Q: What does DFT (r2SCAN) give for trigonal InScAg2O4 in P-3m1?
A: The calculated band gap is 1.3 eV.

Q: What does DFT (r2SCAN) give for orthorhombic CaSr2O3 in Fddd?
A: The calculated band gap is 3.9 eV.

Task: estimate the r2SCAN+U+rVV10 result for trigonal Re2CoO8 in P-3m1.
Answer: calculated band gap 3.0 eV

When Cu3PSe4 (Pmn21) is measured, the band gap is 1.35 eV (optical band gap).
Q: What does DFT (r2SCAN) give for Cu3PSe4 in I-42m?
A: The calculated band gap is 0.3 eV.

Q: What does DFT (r2SCAN) give for monoclinic Sr2AgB2O6 in C2/m?
A: The calculated band gap is 0.7 eV.

Task: estimate the DFT (r2SCAN) result for rhombohedral Al2Zn3S6 in R3.
Answer: calculated band gap 3.2 eV

Task: estimate the r2SCAN+rVV10 result for monoclinic Sn2HfF8 in C2/m.
Answer: calculated band gap 4.3 eV

Task: estimate the r2SCAN+U result for tavorite-type FeSO5H.
Answer: calculated band gap 2.7 eV

Q: What does r2SCAN+rVV10 give for C2H6N4NaO4P in C2/c?
A: The calculated band gap is 5.4 eV.

Task: estimate the DFT (r2SCAN) result for La3Re2O10 in C2/m.
Answer: calculated band gap 0.5 eV

Q: What does r2SCAN+U give for trigonal Ta2MnBa3O9 in P-3m1?
A: The calculated band gap is 2.6 eV.

Q: What does DFT (r2SCAN) give for Ta2Se3 in P21/m?
A: The calculated band gap is 0.0 eV.

Task: estimate the DFT (r2SCAN) result for cubic ReMnBa2O6 in Fm-3m.
Answer: calculated band gap 0.0 eV

Experiment gives HgIn2Te4 (I-4) a band gap of 0.86 eV.
Q: What does r2SCAN+rVV10 give for defect chalcopyrite HgIn2Te4 in I-4?
A: The calculated band gap is 1.0 eV.

Q: What does DFT (r2SCAN) give for tetragonal Ga2Ca3O6 in I4/mmm?
A: The calculated band gap is 2.2 eV.

Q: What does DFT (r2SCAN) give for orthorhombic CaNaAsO4 in Pnma?
A: The calculated band gap is 4.5 eV.

Q: What does DFT (r2SCAN) give for orthorhombic PdBaAs2 in Cmcm?
A: The calculated band gap is 0.0 eV.

Task: estimate the DFT (r2SCAN) result for orthorhombic MnLa2N3 in Immm.
Answer: calculated band gap 0.2 eV

Task: estimate the DFT (r2SCAN) result for Gd2SCl4 in C2/c.
Answer: calculated band gap 3.1 eV

Measurements on SnKAs (P63mc) find a band gap of 0.65 eV (powder, diffuse reflectance).
Q: What does r2SCAN+rVV10 give for hexagonal SnKAs in P63mc?
A: The calculated band gap is 0.7 eV.

Task: estimate the DFT (r2SCAN) result for tetragonal TiAg4S4 in I-42m.
Answer: calculated band gap 1.4 eV

Q: What does r2SCAN+U give for triclinic Na2Co(SeO4)2·2H2O in P-1?
A: The calculated band gap is 3.5 eV.

Q: What does DFT (r2SCAN) give for orthorhombic Ti4ZrPb5O15 in Cmm2?
A: The calculated band gap is 2.3 eV.

Task: estimate the r2SCAN+U result for triclinic Ni7Ba2F18 in P-1.
Answer: calculated band gap 4.8 eV

In experiments on BaZrO3 (Pm-3m), the band gap is 5.02 eV (powder, diffuse reflectance).
Task: estimate the DFT (r2SCAN) result for cubic BaZrO3 in Pm-3m.
Answer: calculated band gap 3.7 eV

Q: What does r2SCAN+U give for FeSiF6 in P-1?
A: The calculated band gap is 3.5 eV.

Q: What does DFT (r2SCAN) give for triclinic SrCuO4 in P-1?
A: The calculated band gap is 1.0 eV.

Task: estimate the r2SCAN+rVV10 result for rhombohedral Eu2PBr in R-3m.
Answer: calculated band gap 0.0 eV

Task: estimate the r2SCAN+rVV10 result for trigonal InSb4Te7 in P-3m1.
Answer: calculated band gap 0.0 eV

Q: What does r2SCAN+rVV10 give for BiGaS3 in Ama2?
A: The calculated band gap is 2.0 eV.

Task: estimate the DFT (r2SCAN) result for LiNi2P2 in I4/mmm.
Answer: calculated band gap 0.0 eV

Q: What does r2SCAN+rVV10 give for monoclinic Ba2Sb2O2Se3 in C2/m?
A: The calculated band gap is 1.2 eV.